{"compound": "HfTaN3", "space_group": "Pnma", "method": "DFT-r2SCAN", "remark": "with most of the surface rearranged", "mean surface energy of the equilibrium morphology [J/m2]": 1.092, "Wulff area ratio A_{hkl}/A_total for the dominant form [%]": 78, "flatness of the Wulff construction": 1.06, "equilibrium crystal shape (ECS) elongation": 2.22, "Wulff shape sphericity Ψ": 0.79, "energy of formation of a 5 nm nanocrystal [eV atom⁻¹]": -1.358}
{"compound": "CuPd5Se8", "space_group": "F-43m", "method": "DFT-r2SCAN", "magnetic moment [Bohr magnetons per atom]": 0.00}
{"compound": "Y4ZnSi3", "space_group": "Pmm2", "system": "C_{i} center", "method": "DFT-r2SCAN", "C binding energy (one added atom) [eV]": -0.66, "relaxation volume Ω_rel of an interstitial carbon atom [Å3]": 7.8, "ΔM_tot of the cell on adding one C atom [μ_B]": 1.49}
{"compound": "IrSb2", "space_group": "Pa-3", "method": "DFT-r2SCAN", "magnetic moment [Bohr magnetons per atom]": 0.00}
{"compound": "Ag3SbS3", "space_group": "P2_1/c", "method": "r2SCAN+rVV10", "theoretical band gap Eg [eV]": 1.57, "experiment": "Ag3SbS3 (R3c): band gap = 1.91 eV (single crystal, 300 K, optical absorption edge)"}
{"compound": "perovskite CaTcO3", "method": "DFT-r2SCAN", "average volume per atom [Å³ per atom]": 11.6, "experiment": "volume = 11.53 Å³/atom (4 K, diffraction)"}
{"compound": "NiTi7(CO3)16", "space_group": "P-1", "method": "DFT-r2SCAN", "mass density [g/cm^3]": 2.71, "decomposition energy ΔEd (compound minus competing phases) [meV/atom]": 68, "cohesive energy per atom [eV atom⁻¹]": 5.96}
{"compound": "Ta2CrRe", "space_group": "Fm-3m", "system": "(111) face, no spin", "method": "DFT-r2SCAN", "surface energy per unit area [J/m2]": 3.53}
{"compound": "Zr4SiC3", "space_group": "P6_3/mmc", "method": "DFT-r2SCAN", "equilibrium crystal shape (ECS) elongation": 1.25, "flatness of the Wulff construction": 1, "Wulff area ratio A_{hkl}/A_total for the dominant form [%]": 57, "mean surface energy of the equilibrium morphology [J/m2]": 2.11, "energy of formation of a 5 nm nanocrystal [eV atom⁻¹]": -0.688, "Wulff shape sphericity Ψ": 0.91}
{"compound": "B2 ScCu", "system": "(110) face, sites: 1", "method": "RPA, on RPBE's structures", "H adsorption energy (RPA) [eV]": -0.79, "N adsorption energy (RPA) [eV]": -2.14, "E_ads(H) − E_ads(N) (RPA) [eV]": 1.34}
{"compound": "NiCu4Al5", "space_group": "C2/m", "system": "(10-1) face, no spin", "method": "DFT-r2SCAN", "surface energy per unit area [J/m2]": 1.55}
{"compound": "W24Mo7Sn", "space_group": "Fm-3m", "method": "DFT-r2SCAN", "heat of formation [eV atom⁻¹]": 0.05}
{"compound": "LiScSiO4", "space_group": "Pnma", "method": "r2SCAN+rVV10", "mass density [g/cm^3]": 3.23, "decomposition energy ΔEd (compound minus competing phases) [meV/atom]": -16, "cohesive energy per atom [eV atom⁻¹]": 6.40}
{"compound": "YHf2N3", "space_group": "P-3m1", "system": "(10-12) face", "method": "RPBE", "remark": "on (10−12), next to N and Y", "Ea(H2(g) dissociative adsorption, RPBE) [eV]": 0.49, "ETS for H2 dissociation in RPBE [eV]": 0.49, "RPBE energy of H2 fragments coadsorbed on neighboring sites [eV]": 0.11}
{"compound": "SrSn4O9", "space_group": "P321", "method": "DFT-HSE06", "theoretical band gap Eg [eV]": 3.52}
{"compound": "Sr3N2", "space_group": "Ia-3", "method": "DFT-HSE06", "theoretical band gap Eg [eV]": 1.22}
{"compound": "ZnInGaO4", "space_group": "R3m", "system": "Co_{Ga} center", "method": "the study of a defect (r2SCAN, along one configuration coordinate)", "FWHM of the defect emission band at 300 K [eV]": 0.63, "Huang-Rhys factor of the defect": 21.8}
{"compound": "BiPdSe", "space_group": "P2_13", "method": "DFT-r2SCAN", "heat of formation [eV atom⁻¹]": -0.41}
{"compound": "LiSc16Co24Ir7", "space_group": "C2/m", "system": "(10-1) face", "method": "DFT-r2SCAN", "surface energy per unit area [J/m2]": 2.02}
{"compound": "Cu2HgGeTeS3", "space_group": "Cm", "method": "the study of doping limits (r2SCAN, against HSE06's band edges)", "CBM energy minus n-type Fermi-level pinning energy [eV]": 0.202, "p-type pinning energy relative to the VBM [eV]": -0.02}
{"compound": "Nb3Se4", "space_group": "P6_3/m", "method": "r2SCAN+rVV10", "area fraction of {0001} facets in the Wulff shape [%]": 0.0}
{"compound": "Y7Cu16NiO32", "space_group": "P1", "method": "r2SCAN+U", "remark": "the magnetic order is undecided", "magnetic moment [Bohr magnetons per atom]": 0.00}
{"compound": "BiAsSe3", "space_group": "R3m", "method": "r2SCAN+D4", "mass density [g/cm^3]": 6.61, "decomposition energy ΔEd (compound minus competing phases) [meV/atom]": 58}
{"compound": "In3AsSe3", "space_group": "Cm", "method": "the study of doping limits (r2SCAN+rVV10, against HSE06's band edges)", "CBM energy minus n-type Fermi-level pinning energy [eV]": -0.27}
{"compound": "AgAl3As2Te2", "space_group": "P-4m2", "method": "DFT-HSE06", "theoretical smallest direct gap [eV]": 1.66, "theoretical band gap with SOC [eV]": 1.49}
{"compound": "Cu4SiP8", "space_group": "I4_1/a", "method": "r2SCAN+rVV10", "average volume per atom [Å³ per atom]": 16.1}
{"compound": "Cu16AlB15Se32", "space_group": "I-4", "system": "(100) face", "method": "DFT-r2SCAN", "surface energy per unit area [J/m2]": 1.22}
{"compound": "CsSnTeSe2", "space_group": "P-1", "system": "V_{Se}^{0} center, Se-rich", "method": "r2SCAN+rVV10", "formation energy [eV]": 1.00}
{"compound": "Ca2AgSbO6", "space_group": "P2_1/c", "method": "r2SCAN+rVV10", "average volume per atom [Å³ per atom]": 12.9}
{"compound": "SrAlSiN3", "space_group": "Cc", "method": "r2SCAN+U ΔSCF", "ΔE_Stokes(Ce³⁺) [eV]": 0.35}
{"compound": "AgInAl4Se8", "space_group": "F-43m", "method": "DFT-r2SCAN", "average volume per atom [Å³ per atom]": 22.7}
{"compound": "Ba2Zn4Sn3Si", "space_group": "P4mm", "system": "(103) face", "method": "DFT-r2SCAN", "r2SCAN E_ads(CH4, molecular) [eV]": -0.15}